C4H6N2O (C2/c): calculated and measured properties

Volume: expt.: 9.17 Å³/atom (100 K, diffraction) | calculated: r2SCAN+rVV10 8.68 Å³/atom